DFT results

When Pb2Hg4O(NO3)6 [Fd-3m] is calculated with r2SCAN, the average QTAIM charge of Pb is 1.57 e, the average QTAIM charge of Hg is 0.67 e, the average QTAIM charge of N is 0.87 e and the average QTAIM charge of O is -0.58 e. We ran r2SCAN on Au1 Zn1 [I4₁/amd, tetragonal] and found that its DOS at the Fermi level is 0.18 per eV per atom. When La2 Pd6 Sn1 [P3̄m1, trigonal] is calculated with r2SCAN, the unscreened Drude plasma frequency ħω_p is 3.52 eV, the minimum Drude plasma frequency over polarization directions is 2.93 eV, the lowest-energy plasmon is 10.36 eV, the solar energy absorption of an opaque layer is 45 %, the luminous transmittance T_lum for a 10 nm thin film is 25 % and the width of the hyperbolic region is 0.00 eV. We ran r2SCAN on Au7 Ca2 Sn1 [P4̄m2, tetragonal] and found that its density of states at the Fermi level with spin-orbit coupling is 0.35 per eV per atom. When Ga12 La2 Ni1 [P4/nbm, tetragonal] is calculated with r2SCAN, the unscreened Drude plasma frequency ħω_p is 3.84 eV, the minimum Drude plasma frequency over polarization directions is 2.25 eV, the lowest-energy plasmon is 14.02 eV, the solar energy absorption of an opaque layer is 37 %, the luminous transmittance T_lum for a 10 nm thin film is 16 % and the width of the hyperbolic region is 0.00 eV. When Ba3Ca2Ag2 [C2/m] is calculated with r2SCAN, the nearest-neighbour Ca–Ag distance is 3.10 Å and the nearest-neighbour Ba–Ag distance is 3.46 Å. When Fe2 O7 Yb2 [Fd3̄m, cubic] is calculated with r²SCAN+U, the computed E_gap is 0.00 eV. We ran r2SCAN on RbNpVO6 [C2] and found that its electron mass parallel to the a-axis is 3.6 mₑ and its b-axis electron effective mass is 3.8 mₑ. When Ni4 Si4 Zr3 [Immm, orthorhombic] is calculated with r2SCAN, the bulk modulus B_0 is 181 GPa. When SrNiIO6 [C2] is calculated with r²SCAN shifted to the HSE06 gap, the refractive index (589 nm, 10° from c) is 1.89, the index of refraction at 12° to the a-axis for a wavelength of 589 nm is 2.18 and the refractive index along the b axis at 589 nm is 2.23. We ran r²SCAN+U on ZnVMoO4 [C2/c] and found that its m_h at 12° to the (100) plane normal is 2.0 mₑ, its effective mass of holes in the b direction is 2.5 mₑ and its m_h at 12° to [001] is 2.6 mₑ. We ran r2SCAN on GdAgSi [P-62m] and found that its V/N is 20.4 Å3/atom. We ran r2SCAN on C14 MgIr₂ and found that its V/N is 16.2 Å3/atom. As measured, it has a volume of 16.17 Å³/atom (diffraction). When SrYIn [Pnma] is calculated with r2SCAN, the ⟨V_Bader⟩(Sr) is 23.5 Å^3, the ⟨V_Bader⟩(Y) is 22.7 Å^3 and the ⟨V_Bader⟩(In) is 56.9 Å^3. We ran r²SCAN+rVV10 on S1 Se1 Ta1 [P3̄m1, trigonal] and found that its resistivity–mean free path product along the worst axis is 210 ×10⁻¹⁶ Ω m² and its spin polarization of the current is 12 %. We ran r2SCAN on Ge2 O6 Pb1 [P3̄1m, trigonal] and found that its conduction-band density-of-states effective mass is 0.15 mₑ, its electron effective density of states (Nc) at 300 K is 1.4e+18 cm⁻³, its hole eff. mass is 3.9 mₑ, its density of states effective mass of holes is 14 mₑ, its effective DOS N_v (T = 300 K) is 1.3e+21 cm⁻³ and its energy separation between the two highest valence bands is 0.00 eV. When Cr2 Mg1 O8 Ra1 [P3̄m1, trigonal] is calculated with r2SCAN, the Cr 3d orbital occupancy per atom is 3.9, the band center ε_3d − E_VBM of occupied Cr states is -3.76 eV, the O 2p orbital occupancy per atom is 4.8 and the band center ε_2p − E_VBM of occupied O states is -2.21 eV. We ran r2SCAN on Au1 Fe4 Ti5 [P4/mmm, tetragonal] and found that its Ti 3d orbital occupancy per atom is 2.9, its occupied Ti 3d band centre relative to E_F is -1.98 eV, its Fe 3d orbital occupancy per atom is 6.9, its occupied Fe 3d band centre relative to E_F is -2.09 eV, its Au 5d orbital occupancy per atom is 9.6 and its occupied Au 5d band centre relative to E_F is -5.42 eV. When Mg4 N8 Nb3 Zr1 [R3̄m, rhombohedral] is calculated with r2SCAN, the ⟨V_Bader⟩(Mg) is 4.7 Å^3, the ⟨V_Bader⟩(Zr) is 10.2 Å^3, the ⟨V_Bader⟩(Nb) is 10.4 Å^3 and the ⟨V_Bader⟩(N) is 13.8 Å^3. When Ca1 Ga2 Mg4 [Cmmm, orthorhombic] is calculated with r2SCAN (remark: metallic, and in good metals electrons carry most of the heat), the K/G is 1.64, the longitudinal speed of sound is 5.27 km/s, the transverse wave speed c_T is 3.06 km/s, the mean acoustic wave velocity is 3.39 km/s, the Θ_D is 357 K and the minimum lattice thermal conductivity is 0.79 W m⁻¹ K⁻¹. When N8 Nb1 Ti7 [Fm3̄m, cubic] is calculated with r2SCAN, the Ti 3d orbital occupancy per atom is 2.5, the occupied Ti 3d band centre relative to E_F is -4.07 eV, the Nb 4d orbital occupancy per atom is 3.4, the occupied Nb 4d band centre relative to E_F is -4.59 eV, the N 2p orbital occupancy per atom is 4.2 and the occupied N 2p band centre relative to E_F is -5.67 eV. When As1 Lu4 S3 [I4/mmm, tetragonal] is calculated with r2SCAN, the lutetium 5d density of states at the Fermi energy per eV per lutetium atom is 0.58, the lutetium 4f density of states at the Fermi energy per eV per lutetium atom is 0.002, the arsenic 4s density of states at the Fermi energy per eV per arsenic atom is 0.006, the arsenic 4p density of states at the Fermi energy per eV per arsenic atom is 0.093 and the sulfur 3p density of states at the Fermi energy per eV per sulfur atom is 0.064. When C₁₄H₁₀Cl₂O₂ [P1̄, triclinic] is calculated with r²SCAN+rVV10 shifted to the HSE06 gap, the lowest photon energy with direct absorption coefficient α_dir ≥ 1 μm⁻¹ is 4.51 eV, the computed energy difference ΔE (absorption onset minus band gap) is 0.02 eV, the lowest photon energy with direct absorption coefficient α_dir ≥ 10 μm⁻¹ is 4.75 eV, the coefficient of direct absorption for 589 nm light is 0.00 per μm and the ideal solar cell efficiency for a 0.5 μm thick absorber with direct absorption only is 0.0 %. We ran HSE06 on Li4Dy3ScS8 [R-3m] (remark: 4f levels left out) and found that its computed E_gap is 2.69 eV.